* tetragonal CaC2: HSE06@PBE theoretical bandgap 2.67 eV
* tetragonal Cu2ZnPbS4 (space group #82): LDA theoretical bandgap 0.00 eV
* AgIn2S4 (space group I4/mmm): PBE theoretical bandgap 0.00 eV
* tetragonal Pb2ZrTiO6 (space group #99), uniaxial strain ε = -2% along [001]: HSE03 theoretical bandgap 3.50 eV
* tetragonal K2HgO2 (space group #139): GW (G0W0@PBE) theoretical bandgap 4.04 eV
* ordered GeS0.5Se0.5, 2D slab: r²SCAN theoretical bandgap 1.58 eV
* PbGeO2, 2D slab: r²SCAN theoretical bandgap 2.72 eV
* rhombohedral ordered Mg0.25Zn0.75O (space group #160), uniaxial strain ε = -2% along [1-100]: PBEsol theoretical bandgap 0.95 eV [expt.: Mg0.25Zn0.75O (alloy, wurtzite, P63mc): band gap 3.8 eV (film, 300 K, optical absorption)]
* orthorhombic Al3B5N8 (space group #25), at 1 GPa: LDA theoretical bandgap 2.92 eV
* Sb2Te3, 2D slab, +2% in-plane uniaxial strain perpendicular to the shortest lattice vector: PBE theoretical bandgap 0.80 eV
* YIn2N3 (space group P-3m1): rSCAN theoretical bandgap 1.37 eV
* SnPbGe2 (space group R3m): LAK theoretical bandgap 0.00 eV